First-principles data

PET-OMat-S (machine-learned potential) gives fcc Fe (remark: not the ground state) a polycrystalline shear modulus in the Voigt-Reuss-Hill approximation of 99.43 GPa, an E_Hill of 227.3 GPa, an elastic stiffness c11 of 165.7 GPa, an elastic stiffness c12 of 76.34 GPa and an elastic stiffness c44 of 168.5 GPa. Measurements on it find a Young's modulus of 120 GPa (austenite (fcc), 1185 K, dynamic technique), a C11 of 154 GPa (γ (fcc), single crystal, 1428 K, adiabatic, approximate), a C12 of 122 GPa (γ (fcc), single crystal, 1428 K, adiabatic, approximate) and a C44 of 77 GPa (γ (fcc), single crystal, 1428 K, adiabatic, approximate). Measurements on Fe (α, Im-3m) find a shear modulus of 80 GPa (298 K).
DFT-PBEsol gives Cd1 S1 Se2 Sn2 (P3m1) a polycrystalline shear modulus in the Voigt-Reuss-Hill approximation of 24.83 GPa, an E_Hill of 65.82 GPa, an elastic stiffness c11 of 96.35 GPa, an elastic stiffness c12 of 45.62 GPa, an elastic stiffness c13 of 50.04 GPa and an elastic stiffness c33 of 81.33 GPa.
DFT-PBEsol gives chalcopyrite LiInTe2 (I-42d) a polycrystalline shear modulus in the Voigt-Reuss-Hill approximation of 10.45 GPa, an E_Hill of 27.73 GPa, an elastic stiffness c11 of 33.72 GPa, an elastic stiffness c12 of 19.65 GPa and an elastic stiffness c13 of 23.86 GPa.
DFT-PBE gives Ge1 Mg4 O8 Si1 (C2/m) a polycrystalline shear modulus in the Voigt-Reuss-Hill approximation of 80.84 GPa, an E_Hill of 206.3 GPa, a Voigt-Reuss-Hill Poisson ratio ν_VRH of 0.276, a polycrystalline longitudinal sound velocity of 8.347 km/s and a transverse sound velocity v_t of the polycrystalline aggregate of 4.641 km/s.
MACE-MPA-0 (machine-learned potential) gives N5 Sc3 Y2 (Immm) a polycrystalline shear modulus in the Voigt-Reuss-Hill approximation of 143.0 GPa and an E_Hill of 341.9 GPa.
GFN1-xTB (tight binding) predicts that Ga4Al2NAs5 (P3m1) has a polycrystalline shear modulus in the Voigt-Reuss-Hill approximation of 25.00 GPa, an E_Hill of 66.42 GPa, an elastic stiffness c11 of 99.87 GPa, an elastic stiffness c12 of 57.17 GPa, an elastic stiffness c13 of 35.30 GPa and an elastic stiffness c33 of 125.8 GPa.
PET-OMAD-S (machine-learned potential) gives TaN (P-6m2) (on the lattice of WN) a polycrystalline shear modulus in the Voigt-Reuss-Hill approximation of 239.8 GPa, an E_Hill of 598.7 GPa, an elastic stiffness c11 of 714.5 GPa, an elastic stiffness c12 of 264.2 GPa, an elastic stiffness c13 of 195.8 GPa and an elastic stiffness c33 of 832.8 GPa. Experiment gives unstrained TaN (ε, P-62m) a Young's modulus of 575.65 GPa (293 K).
MACE-MPA-0 (machine-learned potential) predicts that cubic Sr2MgWO6 has a polycrystalline shear modulus in the Voigt-Reuss-Hill approximation of 79.01 GPa, an E_Hill of 196.8 GPa, an elastic stiffness c11 of 224.6 GPa, an elastic stiffness c12 of 80.82 GPa and an elastic stiffness c44 of 84.13 GPa.
PET-OMat-S+D3(BJ) (machine-learned potential) predicts that In4 S1 Se3 (P3m1) has a polycrystalline shear modulus in the Voigt-Reuss-Hill approximation of 14.51 GPa, an E_Hill of 37.05 GPa, an elastic stiffness c11 of 65.24 GPa, an elastic stiffness c12 of 23.52 GPa, an elastic stiffness c13 of 13.54 GPa and an elastic stiffness c33 of 33.80 GPa.
SevenNet-l3i5+D3(BJ) (machine-learned potential) gives monoclinic HfO2 (P21/c) a polycrystalline shear modulus in the Voigt-Reuss-Hill approximation of 95.04 GPa, an E_Hill of 243.4 GPa, an energy relative to the Pca21 phase of -18.86 meV/atom, a Voigt-Reuss-Hill Poisson ratio ν_VRH of 0.280, a polycrystalline longitudinal sound velocity of 5.540 km/s and a transverse sound velocity v_t of the polycrystalline aggregate of 3.061 km/s. Experimentally, it has a shear modulus of 109.2 GPa (powder, sonic resonance at room temperature) and a Young's modulus of 246 GPa (monoclinic, ceramic, 298 K). Experimentally, HfO2 (phase not stated) has a Poisson's ratio of 0.2.
MACE-MPA-0 (machine-learned potential) gives Cd1 O3 Sn1 (C2/m) a polycrystalline shear modulus in the Voigt-Reuss-Hill approximation of 25.56 GPa, an E_Hill of 70.37 GPa, a Voigt-Reuss-Hill Poisson ratio ν_VRH of 0.376, a polycrystalline longitudinal sound velocity of 4.490 km/s, a transverse sound velocity v_t of the polycrystalline aggregate of 1.998 km/s and a θ_D from the mean sound velocity of 275.4 K. Experimentally, Cd1 O3 Sn1 (perovskite structure, Pnma) has a longitudinal speed of sound of 6.33 km/s (polycrystal) and a transverse speed of sound of 3.38 km/s (polycrystal).
PET-MAD-S 1.6 (machine-learned potential) gives In1 N2 Sc1 (P4/nmm) a polycrystalline shear modulus in the Voigt-Reuss-Hill approximation of 122.3 GPa, an E_Hill of 302.6 GPa, an elastic stiffness c11 of 375.7 GPa, an elastic stiffness c12 of 69.57 GPa, an elastic stiffness c13 of 131.6 GPa and an elastic stiffness c33 of 308.8 GPa.
PET-OMat-S (machine-learned potential) gives Al5 Co2 Ru3 (C2/m) a polycrystalline shear modulus in the Voigt-Reuss-Hill approximation of 106.7 GPa, an E_Hill of 268.9 GPa, a Voigt-Reuss-Hill Poisson ratio ν_VRH of 0.260, a polycrystalline longitudinal sound velocity of 6.765 km/s, a transverse sound velocity v_t of the polycrystalline aggregate of 3.855 km/s and a θ_D from the mean sound velocity of 544.5 K.
SevenNet-0 (machine-learned potential) gives Al1 In3 O6 (R32) (R3 configuration, 38% heteroatomic pairs) a polycrystalline shear modulus in the Voigt-Reuss-Hill approximation of 61.46 GPa, an E_Hill of 163.6 GPa, a maximum phonon frequency at Γ (simulation cell) of 597.5 1/cm, an energy relative to the R3 ordering with 50% unlike pairs of -1.272 meV/atom, a Voigt-Reuss-Hill Poisson ratio ν_VRH of 0.331 and a polycrystalline longitudinal sound velocity of 6.148 km/s.
GFN1-xTB (tight binding) predicts that Al2 As1 P1 (Pm) has a polycrystalline shear modulus in the Voigt-Reuss-Hill approximation of 33.23 GPa, an E_Hill of 85.88 GPa, a Voigt-Reuss-Hill Poisson ratio ν_VRH of 0.292, a theoretical Vickers hardness (H_v, empirical model) of 5.018 GPa, a polycrystalline longitudinal sound velocity of 6.050 km/s and a transverse sound velocity v_t of the polycrystalline aggregate of 3.278 km/s.
PET-OMAD-S+D3(BJ) (machine-learned potential) predicts that Mo3 S8 W1 (Pmm2) has a polycrystalline shear modulus in the Voigt-Reuss-Hill approximation of 51.65 GPa, an E_Hill of 127.9 GPa and a Voigt-Reuss-Hill Poisson ratio ν_VRH of 0.238.
PET-OMat-S (machine-learned potential) predicts that Bi1 Cd1 Li1 (F-43m) has a polycrystalline shear modulus in the Voigt-Reuss-Hill approximation of 20.01 GPa, an E_Hill of 51.02 GPa, an elastic stiffness c11 of 58.89 GPa, an elastic stiffness c12 of 27.27 GPa, an elastic stiffness c44 of 23.42 GPa and a Voigt-Reuss-Hill Poisson ratio ν_VRH of 0.275.
PET-MAD-S 1.6 (machine-learned potential) predicts that Ag1 Au1 Cu1 In1 (P3m1) has a polycrystalline shear modulus in the Voigt-Reuss-Hill approximation of 19.91 GPa, an E_Hill of 55.82 GPa, an elastic stiffness c11 of 103.8 GPa, an elastic stiffness c12 of 83.04 GPa, an elastic stiffness c13 of 86.83 GPa and an elastic stiffness c33 of 150.2 GPa.
DFT-PBEsol predicts that 4H diamond (C) (P63/mmc) has a polycrystalline shear modulus in the Voigt-Reuss-Hill approximation of 530.1 GPa, an E_Hill of 1143 GPa, an elastic stiffness c11 of 1197 GPa, an elastic stiffness c12 of 109.5 GPa and an elastic stiffness c13 of 42.80 GPa. Experiment gives C (diamond, Fd-3m) a shear modulus of 535 GPa (isotropic average) and a Young's modulus of 1200 GPa (natural diamond).
DFT-PBE gives w-BN (P63mc) a polycrystalline shear modulus in the Voigt-Reuss-Hill approximation of 382.8 GPa, an E_Hill of 855.3 GPa, an elastic stiffness c11 of 926.6 GPa, an elastic stiffness c12 of 130.3 GPa and an elastic stiffness c13 of 57.41 GPa. Measurements on BN (cubic, F-43m) find a shear modulus of 409 GPa. Measurements on BN (hexagonal, P63/mmc) find a Young's modulus of 85.91 GPa (ceramic, 296 K, hot-pressed, anisotropic, parallel direction).
PET-OMAD-S (machine-learned potential) predicts that NbWMo5 (Fmm2) has a polycrystalline shear modulus in the Voigt-Reuss-Hill approximation of 89.17 GPa, an E_Hill of 238.7 GPa, a Voigt-Reuss-Hill Poisson ratio ν_VRH of 0.339, a polycrystalline longitudinal sound velocity of 5.649 km/s, a transverse sound velocity v_t of the polycrystalline aggregate of 2.790 km/s and a θ_D from the mean sound velocity of 372.6 K.
PET-OMat-S (machine-learned potential) gives wurtzite AlSb (P63mc) a polycrystalline shear modulus in the Voigt-Reuss-Hill approximation of 28.14 GPa, an E_Hill of 70.38 GPa, an elastic stiffness c11 of 87.93 GPa, an elastic stiffness c12 of 31.87 GPa, an elastic stiffness c13 of 21.60 GPa and an elastic stiffness c33 of 97.11 GPa. When AlSb (F-43m) is measured, the shear modulus is 32.5 GPa (isotropic average) and the Young's modulus is 83 GPa (polycrystal, 298 K).
rev-vdW-DF2 gives Al1 N1 (P63/mmc) (NiAs-type starting geometry) a polycrystalline shear modulus in the Voigt-Reuss-Hill approximation of 181.1 GPa, an E_Hill of 435.7 GPa, an energy relative to zinc blende of 296.7 meV/atom, a Voigt-Reuss-Hill Poisson ratio ν_VRH of 0.203 and a polycrystalline longitudinal sound velocity of 11.07 km/s. Experiment gives Al1 N1 (P63mc) a shear modulus of 130 GPa, a Poisson's ratio of 0.24 (ceramic, 298 K, hot-pressed) and a longitudinal speed of sound of 10.92 km/s (single crystal, average of measured single-crystal elastic constants). Experiment gives Al1 N1 (hexagonal, P63mc) a Young's modulus of 330 GPa.
PET-OMat-S (machine-learned potential) gives Co3 Pt1 Si2 Ti2 (Pm) a polycrystalline shear modulus in the Voigt-Reuss-Hill approximation of 39.82 GPa, an E_Hill of 110.2 GPa, a Voigt-Reuss-Hill Poisson ratio ν_VRH of 0.384, a polycrystalline longitudinal sound velocity of 5.053 km/s, a transverse sound velocity v_t of the polycrystalline aggregate of 2.192 km/s and a θ_D from the mean sound velocity of 312.6 K.
PET-MAD-S 1.6 (machine-learned potential) gives La1 Lu1 O8 V2 (I-4m2) a polycrystalline shear modulus in the Voigt-Reuss-Hill approximation of 39.16 GPa, an E_Hill of 105.7 GPa, an elastic stiffness c11 of 210.4 GPa, an elastic stiffness c12 of 42.39 GPa, an elastic stiffness c13 of 72.19 GPa and an elastic stiffness c33 of 273.8 GPa.
PET-OMAD-S (machine-learned potential) gives As1 B5 In1 Sb5 (Cm) a polycrystalline shear modulus in the Voigt-Reuss-Hill approximation of 52.73 GPa, an E_Hill of 131.9 GPa, a Voigt-Reuss-Hill Poisson ratio ν_VRH of 0.251, a theoretical Vickers hardness (H_v, empirical model) of 7.963 GPa, a polycrystalline longitudinal sound velocity of 5.080 km/s and a transverse sound velocity v_t of the polycrystalline aggregate of 2.930 km/s.
SevenNet-l3i5 (machine-learned potential) predicts that C1 In1 Mg1 Zr1 (P-6m2) has a polycrystalline shear modulus in the Voigt-Reuss-Hill approximation of 27.79 GPa, an E_Hill of 72.45 GPa, an elastic stiffness c11 of 138.9 GPa, an elastic stiffness c12 of 46.81 GPa, an elastic stiffness c13 of 28.66 GPa and an elastic stiffness c33 of 87.26 GPa.
MACE-MPA-0 (machine-learned potential) gives Ga1 In2 Sb3 (P3m1) a polycrystalline shear modulus in the Voigt-Reuss-Hill approximation of 19.28 GPa, an E_Hill of 50.33 GPa, an elastic stiffness c11 of 74.27 GPa, an elastic stiffness c12 of 29.17 GPa, an elastic stiffness c13 of 24.58 GPa and an elastic stiffness c33 of 82.12 GPa.
SevenNet-0 (machine-learned potential) predicts that Si1 Sn3 (P-4m2) has a polycrystalline shear modulus in the Voigt-Reuss-Hill approximation of 14.58 GPa, an E_Hill of 39.73 GPa, an elastic stiffness c11 of 65.72 GPa, an elastic stiffness c12 of 36.38 GPa, an elastic stiffness c13 of 40.37 GPa and an elastic stiffness c33 of 68.00 GPa.
PET-MAD-S 1.6 (machine-learned potential) predicts that As1 Sb3 Zn6 (R-3m) has a polycrystalline shear modulus in the Voigt-Reuss-Hill approximation of 15.40 GPa, an E_Hill of 42.33 GPa, an elastic stiffness c11 of 72.78 GPa, an elastic stiffness c12 of 42.97 GPa, an elastic stiffness c13 of 44.69 GPa and an elastic stiffness c33 of 100.1 GPa.
PET-OMAD-S (machine-learned potential) gives Cd1 Hg3 S3 Te1 (P3m1) a polycrystalline shear modulus in the Voigt-Reuss-Hill approximation of 12.89 GPa, an E_Hill of 35.72 GPa, an elastic stiffness c11 of 68.34 GPa, an elastic stiffness c12 of 45.52 GPa, an elastic stiffness c13 of 38.35 GPa and an elastic stiffness c33 of 87.69 GPa.
GFN1-xTB (tight binding) gives S4 W1 Zr1 (P-6m2) (remark: doubtful: it relaxed to a cell whose proportions differ from the given one's by over 8%) a polycrystalline shear modulus in the Voigt-Reuss-Hill approximation of 24.43 GPa, an E_Hill of 64.31 GPa, an elastic stiffness c11 of 148.8 GPa, an elastic stiffness c12 of 57.86 GPa and an elastic stiffness c13 of 18.49 GPa.